First-principles data

1. lutetium titanium oxide (Lu₂TiO₅) (Cmcm): DFT-HSE06 calculated band gap 4.81 eV
2. Sb₃AsTe₃ (R-3m): r2SCAN+D4 calculated band gap 0.00 eV
3. InSiS₃ (P-31m): DFT-HSE06 calculated band gap 1.99 eV
4. hexagonal Ga2S3 (P61), start: r²SCAN: GW (G₀W₀@r2SCAN) calculated band gap 3.37 eV [observed: Ga2S3 (monoclinic, Cc): band gap 3.05 eV (single crystal, 300 K, thermoreflectance)]
5. Cd11V(CN2)12 (C2/m): B3LYP calculated band gap 2.51 eV
6. rubidium silver zirconium telluride (RbAgZrTe₃) (P2₁/m): DFT-HSE06 calculated band gap 0.73 eV
7. AgIn₃Sb₂Te₂ (P-4m2): DFT-HSE06 calculated band gap 0.45 eV
8. Ba₄GeP₄ (P-43n): DFT-HSE06 calculated band gap 1.67 eV
9. scandium iridium oxide (Sc₃IrO₆) (R-3): DFT-HSE06 calculated band gap 3.87 eV
10. AgBiSCl₂ (Cmcm): optB86b-vdW calculated band gap 1.08 eV
11. LaAsO₃ (P2₁/c): DD-r2SCANH with spin-orbit coupling calculated band gap 5.68 eV
12. BaMgSi (Pnma): DFT-HSE06 calculated band gap 0.36 eV
13. Ca-Pt-Ga compound CaPtGa₃ (I4mm): r2SCAN+rVV10 calculated band gap 0.00 eV
14. ScAlCO (R-3m): DD-RSH-CAM calculated band gap 1.39 eV
15. YAl₁₆Sb₁₅O₄₈ (R3): DFT-HSE06 calculated band gap 3.84 eV
16. yttrium titanium tin oxide (Y₄Ti₃SnO₁₄) (R-3m): DD-RSH-CAM with spin-orbit coupling calculated band gap 5.99 eV
17. CuNbO3 (C2/m): an optimally tuned hybrid with spin-orbit coupling calculated band gap 2.75 eV [observed: band gap 1.89 eV (powder, diffuse reflectance)]
18. Sr₃Sc₂O₅Se (P4/mmm): DFT-r2SCAN calculated band gap 3.69 eV
19. Sc3MoN4 (P2/c): DFT-HSE06 calculated band gap 1.25 eV
20. Au-Bi compound Au₂Bi₃ (P6₃/mmc): DFT-HSE06 calculated band gap 0.00 eV
21. calcium bismuth telluride (Ca₃Bi₂Te₆) (R-3m): DFT-HSE06 calculated band gap 1.52 eV
22. ThHOCl (P-3m1): HSE06+D3 calculated band gap 4.32 eV
23. BiGeSe₃ (P-31m): HSE06+D3 calculated band gap 0.71 eV
24. perovskite CaMnO₃ (Pnma): DFT-r2SCAN calculated band gap 1.38 eV [observed: band gap 1.55 eV (onset of optical conductivity)]
25. mercury indium selenide (HgIn₂Se₃) (C2/m): r2SCAN+rVV10 calculated band gap 1.49 eV
26. Hg2Cd2ZnTe5 (I-4m2): QSGW calculated band gap 1.23 eV
27. strontium yttrium copper oxide (Sr₇YCu₈O₁₆) (I4/mmm): r2SCAN+U calculated band gap 0.00 eV
28. GdTeI (Pmmn): DFT-HSE06 calculated band gap 2.12 eV
29. In4Se3S2 (P21/m): DFT-HSE06 calculated band gap 1.03 eV
30. Zr-Nb-Ga compound ZrNbGa (P6₃/mmc): DFT-r2SCAN calculated band gap 0.00 eV
31. Sr₇CoRh₈Te₈O₄₈ (P1): DFT-HSE06 calculated band gap 1.73 eV
32. rock salt MgS (Fm-3m): DFT-HSE06 calculated band gap 3.83 eV